Crystal; Symmetry; Case; Method; Remark; Magnetic moment [μB per atom]; lab value
Co6AlGa; P4/mmm; -; r2SCAN; -; 1.2; -
ordered Hf0.5Zr0.5Fe2; #216; uniaxial strain ∥ [001]: +2%, transverse dimensions constant; r2SCAN+rVV10; -; 1.2; -
Ag2Cr3NbS8; R-3m; spins parallel; PBEsol; -; 0.6; -
Fe5PtCoNi3; #99; under biaxial strain of -1.6% in the (001) plane; r2SCAN; -; 1.9; -
Sc3Ag3VS8; R-3m; on the lattice of Sc3Ag3VSe8; PBEsol; -; 0.1; -
GdYO4; C2/m; C2/m order with 64% unlike pairs; PBEsol; -; 1.2; -
LiVBr4; #10; 120° spin spiral; LDA; -; 0.0; -
MgMnSn; #129; opposite spins on successive (110) layers; PBEsol; -; 0.0; -
WNi7; #225; -; PBEsol; doubtful; 0.1; -
Ba2MnS4; #69; -; r2SCAN; not the ground state; 0.0; -
MnFe6Al5; #65; under biaxial strain of -1% in the (001) plane; PBEsol; -; 0.4; -
VW3O8; #71; -; r2SCAN; -; 0.1; -
TiCu2Pt; P4/mmm; on the lattice of TiRu2Pt; PBEsol; -; 0.1; -
Ti3MoRu3Co; P4mm; +3% biaxial strain in the (100) plane, other dimensions held; HSEsol; -; 0.3; -
Fe2PtAgNi4; #123; -; HSE06; -; 1.3; -
Fe9Al2In; #164; -; HSE06; -; 2.1; -
CrPt9Cu2; #123; -; LDA; -; 0.2; -
Ba2Mo3O8; C2/m; -; PBEsol; -; 0.5; -
MnAl; #221; [111] axis strained uniaxially by +0.75%; WC; -; 0.9; -
Sr2CrTaO6; Fm-3m; spins ferromagnetic; r2SCAN; -; 0.3; -
Zn4MnSe4Te; #82; -; PBEsol+U; -; 0.5; -
BaCo2Ge; #194; pressure: 3 GPa; TM; doubtful; 0.7; -
MnCoAl; #107; at the lattice parameters of MnCoGa; r2SCAN; -; 1.7; -
YMnCuP2; #119; -; PBEsol; not the ground state; 0.3; -
TiCo2Ge; #225; -; SOGGA; -; 0.5; saturation moment per atom 0.485 μB (L2_1 Heusler, 5 K, SQUID magnetometry)
CuGa4MnSe8; #160; -; mBEEF; -; 0.3; -
MgCdCoAs2O8; P1; -; r2SCANh; -; 0.2; -
BaSrZrMnO6; #216; magnetic ordering: UUD; r2SCAN; -; 0.1; -
Mn3Rh; #115; -; r2SCAN; -; 0.0; -
CrIr3; #221; [111] axis strained uniaxially by +1.5%; LDA; -; 0.3; -
Ni2Fe2Co2Pd; #6; ordered Pm structure with 42% unlike-atom pairs; PBEsol; -; 1.4; -
Zr4Co5Ag3Sn4; #215; -; HSE06; doubtful; 0.5; -